First-principles data

[vdW-DF3-opt1] C15 V2Ta (space group Fd-3m, #227): Voigt-Reuss-Hill Poisson ratio ν_VRH = 0.414, polycrystalline P-wave velocity = 4.956 km/s, polycrystalline transverse sound velocity = 1.898 km/s, θ_D from the mean sound velocity = 262.1 K [measured: Poisson's ratio = 0.375 (300 K, resonant ultrasound spectroscopy), Debye temperature = 295 K (polycrystal, from elastic constants, resonant ultrasound spectroscopy)]